{"formula": "rhombohedral silver antimony sulfide", "sg": "R3m, No. 160", "xc": "PBE0", "calculated energy gap [eV]": 1.65, "experiment": "AgSbS2 (miargyrite, monoclinic, Cc): band gap 1.72 eV (powder, diffuse reflectance spectroscopy)"}
{"formula": "trigonal ordered K1.5Na0.5SeO3", "sg": "P-3, No. 147", "xc": "HSE06@PBE", "calculated energy gap [eV]": 5.81}
{"formula": "cubic RuCu", "sg": "Pm-3m, No. 221", "case": "under 12 GPa pressure", "xc": "DFT-r2SCAN", "calculated energy gap [eV]": 0.00}
{"formula": "monoclinic ordered Cd0.75Hg0.25S0.5Se0.5", "sg": "Cm, No. 8", "xc": "DFT-r2SCAN", "calculated energy gap [eV]": 0.76}
{"formula": "Hg2BrI", "sg": "I4mm", "case": "+2% biaxial strain in the (110) plane", "xc": "PBE0@PBE", "calculated energy gap [eV]": 2.90}
{"formula": "tetragonal ordered Hf0.25Zr0.5Ti0.25O2", "sg": "I-42m, No. 121", "case": "+3% strain along [100], no Poisson relaxation", "xc": "DFT-PBEsol", "calculated energy gap [eV]": 3.31}
{"formula": "ordered Sb2Se0.5Te2.5", "case": "two-dimensional crystal, in-plane strain: +0.5%, biaxial", "xc": "RPBE", "calculated energy gap [eV]": 0.59}
{"formula": "γ-InSe", "sg": "R3m", "xc": "PBE+D3", "calculated energy gap [eV]": 0.21, "experiment": "band gap 1.32 eV (rhombohedral, indirect)"}
{"formula": "rhombohedral Ge2O3H2", "sg": "R-3, No. 148", "case": "+2.25% shear deformation between [11-20] and [1-100]", "xc": "DFT (LDA)", "calculated energy gap [eV]": 4.33}
{"formula": "tetragonal SrSnP", "sg": "P4/nmm, No. 129", "xc": "DFT-PBE", "calculated energy gap [eV]": 0.00, "experiment": "band gap 0 eV (a metal, no gap)"}
{"formula": "bismoclite (bismuth chloride oxide)", "xc": "AM05", "calculated energy gap [eV]": 2.52, "experiment": "band gap 3.46 eV (matlockite (PbFCl type), single crystal, indirect)"}
{"formula": "monoclinic Na2AgAl3O6", "sg": "C2/m, No. 12", "case": "ordered C2/m structure with 56% unlike-atom pairs", "xc": "r2SCANh", "calculated energy gap [eV]": 3.76}
{"formula": "monoclinic Sc3B5As8", "sg": "Pm, No. 6", "xc": "DFT-PBEsol", "calculated energy gap [eV]": 0.00}
{"formula": "trigonal HfSi3O8", "sg": "P3m1, No. 156", "xc": "PBE0@PBE", "calculated energy gap [eV]": 6.94}
{"formula": "moissanite-6H (silicon carbide)", "case": "initial symmetry P63mc, configuration 2", "xc": "GW (G0W0 from PBE)", "calculated energy gap [eV]": 2.90, "experiment": "band gap 3.0 eV (6H, 300 K)"}
{"formula": "hexagonal FeCoSn2", "sg": "P6/mmm, No. 191", "xc": "DFT-r2SCAN", "calculated energy gap [eV]": 0.00}
{"formula": "Ca2P", "sg": "R-3m", "case": "-1.5% biaxial strain in the (0001) plane, other dimensions held", "xc": "LAK", "calculated energy gap [eV]": 0.00}
{"formula": "monoclinic InAlS3", "sg": "Cm, No. 8", "xc": "DFT-HSE06", "calculated energy gap [eV]": 1.96}
{"formula": "rhombohedral YBiGa2O6", "sg": "R3, No. 146", "xc": "GW (G0W0 from PBE)", "calculated energy gap [eV]": 4.15}
{"formula": "ZnSiO3", "sg": "Ibam", "xc": "PBE+D4+U", "calculated energy gap [eV]": 3.80}
{"formula": "monoclinic HfSnGe2O8", "sg": "Cm, No. 8", "case": "in the unit cell of HfTiGe2O8", "xc": "PBEsol0", "calculated energy gap [eV]": 4.94}
{"formula": "orthorhombic AgAs2", "sg": "Pnnm, No. 58", "xc": "DFT-r2SCAN", "calculated energy gap [eV]": 0.00}
{"formula": "cubic potassium hexachlorostannate(IV)", "sg": "Fm-3m, No. 225", "case": "under 1 GPa pressure", "xc": "HSEsol", "calculated energy gap [eV]": 3.52}
{"formula": "monoclinic In3PAsSb", "sg": "Cm, No. 8", "case": "uniaxially strained by +1.5% along [100]", "xc": "DFT-PBEsol", "calculated energy gap [eV]": 0.00}
{"formula": "GaAl3N4", "sg": "Pm", "xc": "GW (G0W0 from PBEsol)", "calculated energy gap [eV]": 4.82, "experiment": "Al0.75Ga0.25N (alloy, wurtzite, P63mc): band gap 5.25 eV (film, 300 K, deep-UV photoluminescence)"}
{"formula": "monoclinic TaNbMo3", "sg": "Cm, No. 8", "case": "uniaxially strained by +1% along [010]", "xc": "DFT-PBEsol", "calculated energy gap [eV]": 0.00}
{"formula": "SnCdO2", "sg": "P4mm", "case": "at 2 GPa", "xc": "rev-vdW-DF2", "calculated energy gap [eV]": 0.00}
{"formula": "rhombohedral lithium bismuthate", "sg": "R3c, No. 161", "xc": "HSE06@PBE", "calculated energy gap [eV]": 1.75, "experiment": "LiBiO3 (Pccn): optical gap 1.8 eV (diffuse reflectance)"}
{"formula": "cubic cesium germanium trichloride", "sg": "Pm-3m, No. 221", "xc": "GW (G0W0 from PBE)", "calculated energy gap [eV]": 1.53}
{"formula": "layered lithium niobite", "case": "-1% biaxial strain parallel to (11-20)", "xc": "GW (G0W0 from PBE)", "calculated energy gap [eV]": 2.35}
{"formula": "CdPTe3", "sg": "R-3", "xc": "rev-vdW-DF2", "calculated energy gap [eV]": 0.36}
{"formula": "TaNb2WO8", "sg": "P-1", "xc": "vdW-DF2", "calculated energy gap [eV]": 0.00}